DFT results

MACE-MPA-0 (machine-learned potential) gives MnVC2 (space group P-6m2) a frequency of the lowest Γ-point optical mode (negative values denote imaginary frequencies) of 196.6 1/cm.
MACE-MPA-0 (machine-learned potential) gives Ti3Ni3Ge2Si (space group P-6) a frequency of the lowest Γ-point optical mode (negative values denote imaginary frequencies) of 107.3 1/cm.
DFT (PBEsol) predicts that Al3P2As (space group P3m1) has a frequency of the lowest Γ-point optical mode (negative values denote imaginary frequencies) of 74.97 1/cm, an average high-frequency dielectric constant of 8.709, a long-wavelength index of refraction (isotropic average) of 2.951 and a birefringence (ne − no) of -0.003.
DFT (PBEsol) predicts that IrO2 (space group P42/mnm) has a frequency of the lowest Γ-point optical mode (negative values denote imaginary frequencies) of 177.2 1/cm.
DFT (r2SCAN) gives an isolated sheet of GeSe2 (+3.2% biaxial strain in its plane) a frequency of the lowest Γ-point optical mode (negative values denote imaginary frequencies) of 100.3 1/cm.
DFT (PBE) gives GaAl2N3 (space group Immm) (+2% biaxial strain in the (001) plane) a frequency of the lowest Γ-point optical mode (negative values denote imaginary frequencies) of 174.2 1/cm, an average high-frequency dielectric constant of 6.250 and a long-wavelength index of refraction (isotropic average) of 2.500. Experimentally, GaAl2N3 (alloy, P63mc) has a refractive index of 2.176 (film, in the basal plane, prism coupling at 632.8 nm).
DFT (PBEsol) gives CoRuSn4 (space group P4/mmm) a frequency of the lowest Γ-point optical mode (negative values denote imaginary frequencies) of 74.69 1/cm.
SevenNet-0 (machine-learned potential) gives MnVP2Br2 (space group Pm) a frequency of the lowest Γ-point optical mode (negative values denote imaginary frequencies) of 56.72 1/cm.
PET-MAD-S 1.6 (machine-learned potential) predicts that Ga2AlN3 (space group P3m1) (+3% biaxial strain in the (0001) plane, other dimensions held) has a frequency of the lowest Γ-point optical mode (negative values denote imaginary frequencies) of 129.2 1/cm.
DFT (PBEsol) predicts that GaF3 (space group R-3c) (on the lattice of AlF3) has a frequency of the lowest Γ-point optical mode (negative values denote imaginary frequencies) of 168.7 1/cm, an average high-frequency dielectric constant of 2.381, a long-wavelength index of refraction (isotropic average) of 1.543 and a birefringence (ne − no) of -0.008. In the lab, unstrained GaF3 (R-3c) shows a refractive index of 1.438 (at 589 nm).
MACE-MPA-0 (machine-learned potential) gives HfSn2SiO8 (space group Cmmm) a frequency of the lowest Γ-point optical mode (negative values denote imaginary frequencies) of 114.8 1/cm.
DFT (PBEsol) gives In2CH2 (space group I-4m2) a frequency of the lowest Γ-point optical mode (negative values denote imaginary frequencies) of -143.8 1/cm.
DFT (PBEsol) predicts that zinc-blende AlP (space group F-43m) (+3% biaxial strain in the (111) plane) has a frequency of the lowest Γ-point optical mode (negative values denote imaginary frequencies) of 405.3 1/cm, an average high-frequency dielectric constant of 8.466, a long-wavelength index of refraction (isotropic average) of 2.910 and a birefringence (ne − no) of -0.053. Experimentally, unstrained AlP (F-43m) has an electronic permittivity of 7.54. Experimentally, unstrained AlP (zincblende, F-43m) has a refractive index of 3 (300 K).
DFT (PBE) gives Y4Bi3Sb (space group Pm-3m) a frequency of the lowest Γ-point optical mode (negative values denote imaginary frequencies) of 48.21 1/cm.
DFT (PBE) gives fluorite-type CoSi2 (space group Fm-3m) a frequency of the lowest Γ-point optical mode (negative values denote imaginary frequencies) of 324.7 1/cm.
DFT (LDA) gives ordered AlSe0.5S0.5 (space group P-3m1) a frequency of the lowest Γ-point optical mode (negative values denote imaginary frequencies) of 23.19 1/cm.
DFT (PBEsol) predicts that Zn3S2Se (space group P3m1) has a frequency of the lowest Γ-point optical mode (negative values denote imaginary frequencies) of 33.03 1/cm, an average high-frequency dielectric constant of 6.526 and a long-wavelength index of refraction (isotropic average) of 2.555.
MACE-MPA-0 (machine-learned potential) predicts that LuScO3 (space group C2/m) has a frequency of the lowest Γ-point optical mode (negative values denote imaginary frequencies) of 62.60 1/cm.
DFT (r2SCAN) gives alpha′-Ag3In (space group Pm-3m) (+3% uniaxial strain along [001]) (remark: doubtful: the k-mesh, or the interpolation on it, may be too coarse) a frequency of the lowest Γ-point optical mode (negative values denote imaginary frequencies) of 82.50 1/cm.
DFT (LDA) gives alpha-NiS (space group P6_3/mmc) (+1.2% biaxial strain in the (0001) plane) a frequency of the lowest Γ-point optical mode (negative values denote imaginary frequencies) of 68.96 1/cm.
SevenNet-0 (machine-learned potential) gives LiBGeO4 (space group I-4) (-1.2% biaxial strain in the (001) plane) a frequency of the lowest Γ-point optical mode (negative values denote imaginary frequencies) of 218.1 1/cm.
DFT (LDA) predicts that rutile SnO2 (space group P42/mnm) (+2% uniaxial strain along [001], other dimensions held) has a frequency of the lowest Γ-point optical mode (negative values denote imaginary frequencies) of 71.99 1/cm.
DFT (PBEsol) predicts that Rb2PtI6 (space group Fm-3m) (-3% biaxial strain in the (001) plane) (remark: doubtful: the smearing may have much effect on the result) has a frequency of the lowest Γ-point optical mode (negative values denote imaginary frequencies) of -28.74 1/cm.
SevenNet-l3i5 (machine-learned potential) predicts that SrZnOTe (space group Cmcm) has a frequency of the lowest Γ-point optical mode (negative values denote imaginary frequencies) of -125.0 1/cm.
SevenNet-l3i5 (machine-learned potential) gives SnTeO5 (space group Amm2) a frequency of the lowest Γ-point optical mode (negative values denote imaginary frequencies) of 37.38 1/cm.
PET-MAD-S 1.6 (machine-learned potential) predicts that Mg2Hg3SeTe4 (space group Imm2) has a frequency of the lowest Γ-point optical mode (negative values denote imaginary frequencies) of 20.74 1/cm.
SevenNet-l3i5 (machine-learned potential) gives wurtzite ZnO (-2% uniaxial strain along [1-100]) a frequency of the lowest Γ-point optical mode (negative values denote imaginary frequencies) of 88.92 1/cm.
SevenNet-0 (machine-learned potential) predicts that CuAlO2 (space group P3m1) has a frequency of the lowest Γ-point optical mode (negative values denote imaginary frequencies) of 39.54 1/cm.
SevenNet-0 (machine-learned potential) predicts that CdGeN2 (space group P2_1/c) has a frequency of the lowest Γ-point optical mode (negative values denote imaginary frequencies) of 61.33 1/cm.
SevenNet-0 (machine-learned potential) gives InGaSn2O6 (space group R3) a frequency of the lowest Γ-point optical mode (negative values denote imaginary frequencies) of 78.24 1/cm.
DFT (r2SCAN) gives VFeBi (space group F-43m) a frequency of the lowest Γ-point optical mode (negative values denote imaginary frequencies) of 193.7 1/cm.
PET-MAD-S 1.6 (machine-learned potential) predicts that InAlSb2 (space group P3m1) (+1.5% uniaxial strain along [11-20], other dimensions held) has a frequency of the lowest Γ-point optical mode (negative values denote imaginary frequencies) of 42.20 1/cm.